First-principles data

crystal	space group	case	functional	remark	result	observed
VTiHfN3	P3m1	-	rSCAN	-	density of states within about 0.2 eV of the Fermi energy 0.481 states/eV per atom	-
CuSiP2	I-42d	+2.4% biaxial strain in the (001) plane	PBEsol	-	density of states within about 0.2 eV of the Fermi energy 0.578 states/eV per atom	-
CrLaGe3	P63/mmc	+3% biaxial strain in the (11-20) plane	PBE	-	density of states within about 0.2 eV of the Fermi energy 0.484 states/eV per atom; spin polarization near the Fermi level -14.38 %; largest single-site spin moment (m_max) 1.664 μB; total energy per atom referenced to zero strain 18.66 meV atom⁻¹; ⟨σ∥⟩ (tension positive) 4.837 GPa	unstrained CrLaGe3 (hexagonal BaNiO3-type, P63/mmc): ordered moment = 1.22 μB (for Cr, neutron diffraction)
TiTaSi	P3212	-	r2SCAN	-	density of states within about 0.2 eV of the Fermi energy 0.788 states/eV per atom	-
Ge2SbGaTe5	P3m1	+1.5% biaxial strain in the (0001) plane	rSCAN	doubtful	density of states within about 0.2 eV of the Fermi energy 0.193 states/eV per atom	-
Co3Mn	R-3m	-	PBEsol	doubtful	density of states within about 0.2 eV of the Fermi energy 1.273 states/eV per atom	-
ordered NiSi0.25Ge0.75	Pm	+2.4% shear strain between [001] and [010]	r2SCAN	-	density of states within about 0.2 eV of the Fermi energy 0.272 states/eV per atom; total energy per atom referenced to zero strain 2.119 meV atom⁻¹; shear stress 2.151 GPa	-
Ta	Im-3m	-	RPBE	-	density of states within about 0.2 eV of the Fermi energy 1.374 states/eV per atom; mean magnitude of the group velocity on the Fermi surface 5.729 10⁵ m/s	-